Calculated properties

Calculations on O3Sn2Zn (space group Cmm2, no. 35) with RPBE (remark: doubtful: it relaxed to a cell whose proportions differ from the given one's by over 8%) yield a calculated band gap of 1.86 eV.
Calculations on A-type lutetia (space group P-3m1, no. 164) (under biaxial strain of -0.75% in the (0001) plane) with PBEsol yield a calculated band gap of 3.78 eV. In the lab, unstrained Lu2O3 (Ia-3) shows a band gap of 5.5 eV (optical edge).
Calculations on Al4P3As (space group Cm) (-3.6% uniaxial strain along [010], other dimensions held) with GLLB-SC yield a calculated band gap of 2.08 eV.
Calculations on ZrTiCo2Si4 (space group Pm) (+2% biaxial strain in the (100) plane) with PBEsol yield a calculated band gap of 0.00 eV.
With HSE06, we obtain for Ca3GeS (space group Imma) a calculated band gap of 1.02 eV.
Calculations on Sc2GeSiO7 (space group Cm) (on the lattice of Y2GeSiO7) with HSEsol yield a calculated band gap of 5.65 eV.
Calculations on Mo2Te8TiW (space group Pmm2, no. 25) with PBE yield a calculated band gap of 0.00 eV.
With LDA, we obtain for CoIr2NiSi4 (space group Pm, no. 6) (under biaxial strain of -1.5% in the (001) plane) a calculated band gap of 0.00 eV.
With PW91, we obtain for a 2D slab of GaN (gallium nitride) a calculated band gap of 1.88 eV.
Calculations on ordered Ge0.5Sn0.5O2 (space group Cmmm, no. 65) with PBE yield a calculated band gap of 1.28 eV.
With HSE06, we obtain for Pb3SSe2 (space group Immm, no. 71) a calculated band gap of 0.87 eV.
Calculations on Ga5AlN6 (space group Cm) (+2.4% biaxial strain in the (010) plane, other dimensions held) with PBEsol yield a calculated band gap of 1.63 eV.
With HSE06@PBE, we obtain for F3PY2 (space group Cmmm, no. 65) a calculated band gap of 1.87 eV.
Calculations on Ag (silver) (space group Fm-3m, no. 225) (+1.2% uniaxial deformation along [110]) with PBE yield a calculated band gap of 0.00 eV. In the lab, unstrained Ag (Fm-3m) shows a band gap of 0 eV (a metal, no gap).
With LDA, we obtain for CoIr2Ni5Si8 (space group Pm, no. 6) (-1% uniaxial deformation along [010]) a calculated band gap of 0.00 eV.
With PBE+D3(BJ), we obtain for Bi2Si3O9 (space group P63/m) a calculated band gap of 3.52 eV.
With LDA, we obtain for Ag7Li (space group Fm-3m, no. 225) (+1.6% uniaxial deformation along [110]) a calculated band gap of 0.00 eV.
With PW91, we obtain for TaW4Ru3 (space group P4/mmm) a calculated band gap of 0.00 eV.
Calculations on AgK5Se3 (space group P-62m, no. 189) with revPBE+D3(BJ) yield a calculated band gap of 1.28 eV.
Calculations on chalcopyrite silver aluminium sulfide with PBE0 yield a calculated band gap of 3.54 eV. In experiments on it, the band gap is 3.19 eV (the energy of the direct band-edge exciton, at 300 K, by thermoreflectance spectroscopy, on a single crystal).
Calculations on Y2GeSiO7 (space group Cm) (+1% biaxial strain in the (010) plane, other dimensions held) with PBE yield a calculated band gap of 4.30 eV.
Calculations on W3MoS7Se (space group P3m1) (-1.5% uniaxial strain along [1-100]) with r2SCAN yield a calculated band gap of 0.82 eV.
With HSE06@PBE, we obtain for C6GeSi5 (space group P3m1, no. 156) a calculated band gap of 2.59 eV.
With PBEsol, we obtain for hexagonal lanthana (ε = +1.5% along [1-100], all other strain components zero) a calculated band gap of 3.72 eV. When unstrained La2O3 (P-3m1) is measured, the band gap is 6.0 eV (approximate).